[r2SCAN+rVV10 with HSE06 band edges] SrCa₂Te₃ (Immm, #71), I at the Te position, Wyckoff position 4j (0.5, 0, 0.17) (remark: further charges may be stable): transition level above valence band (+1/0) = 2.29 eV, transition level below conduction band (+1/0) = 0.04 eV
[r2SCAN+rVV10 with HSE06 band edges] Sr3AlAs3 (Cmce), As vacancy, site 16g at 0.16 0.2 0.62 (remark: further charges may be stable): unpaired electrons (charge +3) = 0.00, unpaired electrons (charge +2) = 1, unpaired electrons (charge +1) = 0.00
[r2SCAN+rVV10 with HSE06 band edges] InAlSb₂ (I4̄2d, #122), H at an interstitial site, Δμ at the growth limit of lowest defect ΔH_f: formation energy with Fermi level at valence band top (charge +1) = 1.38 eV, formation energy with Fermi level at valence band top (charge -1) = 2.40 eV
[r2SCAN] Ba2In2O5 (Ima2): volume = 17 Å³/atom [measured: volume 16.97 Å³/atom (diffraction)]
[r2SCAN+rVV10] C₈H₆CdClN₃O₃S (P2₁, #4): formation energy = -0.3 eV/atom
[r2SCAN] Sr₇CaPt₂O₁₂(022̄1) (R32, #155), O (out of Sr₂O₂) termination above O and Sr, from the bulk band edges: ionization potential = 4.5 eV
[r2SCAN with HSE06 band edges] KAg₅S₃ (P6̄2c, #190), vacancy on the K sublattice, site at 0 0 0, multiplicity 2, Wyckoff letter a: transition level above valence band (0/-1) = 0.14 eV, transition level below conduction band (0/-1) = 1.06 eV
[r2SCAN] Y₀.₅Sc₀.₅S (Fm3̄m, #225), random solid solution: mixing energy = 22.4 meV/atom, interaction parameter = 0.180 eV per shared site, density = 4.23 g/cm³, volume above Vegard's law = 0.6 %
[HSE06] Ni₃Sn(PO₄)₄(101̄) (Pm, #6), a half-occupied layer of O termination above 2 O and O, from the bulk band edges: ionization potential = 7.8 eV
[r2SCAN with HSE06 band edges] zinc-blende AlAs (F-43m), interstitial As, in the growth that favours it most (remark: further charges may be stable): formation energy with Fermi level at valence band top (charge +3) = 2.28 eV, formation energy with Fermi level at valence band top (charge +2) = 2.54 eV, formation energy with Fermi level at valence band top (charge +1) = 2.62 eV, formation energy with Fermi level at valence band top (charge 0) = 3.59 eV, formation energy with Fermi level at valence band top (charge -1) = 4.74 eV
[r2SCAN with HSE06 band edges] beta-zinc oxalate, vacancy on the O sublattice, Wyckoff 4e, x = 0.36, y = 0.71, z = 0.64 (remark: further charges may be stable): zero phonon line (electron capture at charge +2) = 3.10 eV, relaxation energy (electron capture at charge +2) = 1.85 eV, mean phonon energy (electron capture at charge +2) = 86 meV, classical barrier to nonradiative capture (electron capture at charge +2) = 0.21 eV, emission peak if radiative (electron capture at charge +2) = 1.25 eV, emission width at 300 K (electron capture at charge +2) = 0.97 eV
[r2SCAN with HSE06 band edges] BaSbO₂F (Cmcm, #63), vacancy on the F sublattice (remark: further charges may be stable): emission width at 300 K (hole capture at charge 0) = 0.48 eV